AlMoWNi (F-43m) by EAM (force field) -> longitudinal speed of sound in a polycrystal 4.529 km/s, transverse speed of sound in a polycrystal 2.092 km/s, elastic Debye temperature 281.7 K
rock-salt ZrN (Fm-3m), -1.5% biaxial strain in the (001) plane by WC -> density of states within about 0.2 eV of the Fermi level 0.315 states/eV per atom, mean Fermi velocity 10.61 10⁵ m/s, energy relative to the unstrained cell 11.09 meV/atom, mean in-plane stress, positive in tension -10.38 GPa
face-centered cubic metallic lead by PBEsol -> volume 29.9 Å³ per atom [experiment: volume = 30.33 Å³/atom (diffraction)]
AlGaInP3 (Imm2) by PBE -> energy of formation -0.41 eV per atom
CdBeSSe (P3m1) by HSE06@PBE -> calculated smallest direct gap 1.966 eV
palladium, biaxial ε∥ = +2.25%, (001) plane by PBE -> density of states within about 0.2 eV of the Fermi level 2.077 states/eV per atom, mean Fermi velocity 3.002 10⁵ m/s, Drude plasma energy (mean over directions) 7.454 eV, Drude plasma energy (in the basal plane) 7.467 eV, Drude plasma energy (along c) 7.427 eV, resistivity times mean free path, ρλ (mean over directions) 4.139 10⁻¹⁶ Ω m² [experiment: unstrained Pd (Fm-3m): plasma energy = 5.46 eV (Drude fit by eye to infrared optical constants), plasma energy = 5.5 eV]
TiRhRuTa (P4mm) by PBEsol -> volume 14.9 Å³ per atom
B2 W0.5Mo0.5 by PBEsol -> density of states within about 0.2 eV of the Fermi level 0.519 states/eV per atom, mean Fermi velocity 6.421 10⁵ m/s, shear modulus (Hill average) 144.3 GPa, Young's modulus (Hill average) 373.8 GPa, elastic constant C11 529.4 GPa, elastic constant C12 192.7 GPa
ordered Na0.5Li0.5Cl (P4/mmm) by PBE -> volume 20.4 Å³ per atom
TiPbSe3 (P4mm) by SevenNet-0 (machine-learned potential) -> energy of formation -0.81 eV per atom
Sn2AgPd2Au (P-3m1), in the unit cell of AuPd2InSn2 by PBEsol -> mean distance to the nearest neighbour 2.808 Å, mean distance from the Ag site to its 6 nearest neighbours 2.845 Å
Ca6As2PI3 (C2/m) by PBEsol -> bulk modulus 35 GPa
MgCdZnS3 (P3m1) by PBE -> hole mass (harmonic mean over directions) 0.461 m_e
B1 cadmium(II) oxide, P = 8 GPa by SCAN -> volume 12.4 Å³ per atom [experiment: CdO (Fm-3m) at ambient pressure: volume = 12.94 Å³/atom (diffraction)]
OsO2 (P42/mnm), +1% biaxial strain in the (001) plane by PBEsol -> lattice constant a 4.499 Å, lattice constant c 3.160 Å, density 11.54 g/cm³, mean distance to the nearest neighbour 1.957 Å, shortest distance from Os to its first shell of neighbours 1.957 Å, longest distance from Os to its first shell of neighbours 1.998 Å [experiment: unstrained OsO2 (tetragonal, P42/mnm): a = 4.51, c = 3.19 Å, density = 11.37 g/cm³ (294 K)]
TiMo (Pm-3m) by PBE -> density of states within about 0.2 eV of the Fermi level 1.680 states/eV per atom, mean Fermi velocity 4.282 10⁵ m/s
lithium barium fluoride (Pm-3m) by PBEsol (remark: without LO-TO splitting) -> top optical phonon 381 cm⁻¹
tetragonal thallium indium diselenide by PBEsol -> elastic constant C33 78.85 GPa, elastic constant C44 12.93 GPa, Poisson's ratio (Hill average) 0.288, longitudinal speed of sound in a polycrystal 2.615 km/s, transverse speed of sound in a polycrystal 1.427 km/s, elastic Debye temperature 157.6 K [experiment: C33 = 83.54 GPa (single crystal, ultrasonic pulse-echo overlap), C44 = 11.88 GPa (single crystal, ultrasonic pulse-echo overlap)]
zinc-blende ZnS (F-43m), +3% biaxial strain in (001), no Poisson relaxation by PBEsol -> hole mass (harmonic mean over directions) 0.341 m_e, energy relative to the unstrained cell 16.50 meV/atom, mean in-plane stress, positive in tension 4.537 GPa [experiment: unstrained ZnS (zincblende, F-43m): hole mass = 0.59 m_e (300 K)]
antifluorite Li2Se (Fm-3m), +1.5% biaxial strain in the (001) plane, other dimensions held by LDA+SOC -> hole mass (harmonic mean over directions) 0.543 m_e
hexagonal lithium antimonide (P6_3/mmc) by GW (G0W0@PBE) -> calculated smallest direct gap 2.576 eV [experiment: Li3Sb (Fm-3m): smallest direct gap = 3.1 eV (film, optical)]
ZrAlCN (R3m) by MACE-MPA-0 (machine-learned potential) (remark: without LO-TO splitting) -> top optical phonon 622 cm⁻¹
B1 zirconium monocarbide by AM05 -> density of states within about 0.2 eV of the Fermi level 0.154 states/eV per atom, mean Fermi velocity 5.583 10⁵ m/s, Drude plasma energy (mean over directions) 3.183 eV, resistivity times mean free path, ρλ (mean over directions) 31.30 10⁻¹⁶ Ω m²
IrLu (Pm-3m), in the unit cell of ScIr by PBEsol -> calculated band gap 0.00 eV